Computed values

At the DFT-HSE06 level, tetragonal cadmium mercury zinc telluride (CdHg₂ZnTe₄) (space group I-4) (+1.6% (001) biaxial strain, out-of-plane dimension fixed) shows a calculated smallest direct gap of 0.676 eV, a strain energy of 4.377 meV atom⁻¹ and a mean in-plane stress σ∥ (positive = tensile) of 1.347 GPa. According to r²SCAN+D3(BJ), monoclinic iron oxide (FeO₄) (space group C2/c) (under an applied pressure of 1.5 GPa) (remark: doubtful: two programs disagree under rev-vdW-DF2) has a calculated band-gap energy of 0.69 eV. At the optPBE-vdW level, monoclinic intermetallic Co₃Pt₂Cu (space group C2/m) ((001) plane strained biaxially by -2.25%) shows a calculated band-gap energy of 0.00 eV. According to DFT-HSE06, tetragonal lanthanum iron silicide (LaFeSi₃) (space group I4mm) has a calculated band-gap energy of 0.00 eV. According to HSE06+D3(BJ), C10H4Br2N4S4 (space group P21/c) (at 2 GPa) has a calculated band-gap energy of 1.92 eV. According to optB88-vdW, GeBrF3 (space group Cmc21) (at 3 GPa) has a calculated band-gap energy of 3.14 eV. According to rMS-RPBEl, monoclinic intermetallic IrNi₃ (space group C2/m) has a total magnetic moment per atom of 0.56 μB/atom. According to DFT-r2SCAN, tetragonal cobalt tin fluoride (CoSnF₆) (space group I4/m) (collinear AFM, moments changing sign from one (110) plane to the next) (remark: doubtful: the cells may differ in a second way, such as a distortion that only some of them made, so their differences needn't come from the stated change) has a mean atomic volume of 15.1 Å³ per atom. Experimentally, CoSnF6 (R-3) has a volume of 13.65 Å³/atom (diffraction). According to DFT-PBEsol, InAlSb2 (space group R3m) (-1% biaxial strain in the (0001) plane) has a mean atomic volume of 31.4 Å³ per atom. At the MACE-MPA-0 (machine-learned potential) level, stannite SnMnCu₂S₄ (uniaxial strain ε = +1% along [001]) shows a strain energy of 0.233 meV atom⁻¹ and a tension-positive uniaxial stress of 0.358 GPa. At the optPBE-vdW level, rhombohedral NbTi₃C₂N₂ (space group R-3m) shows a density of states within about 0.2 eV of the Fermi energy of 0.391 states/eV per atom. According to r²SCAN+D3(BJ), monoclinic C₅H₅Br₅ (space group P2₁/c) (under an applied pressure of 4 GPa) has a mean atomic volume of 13.6 Å³ per atom. In experiments on C5H5Br5 (P21/c) at ambient pressure, the volume is 16.50 Å³/atom (150 K, diffraction).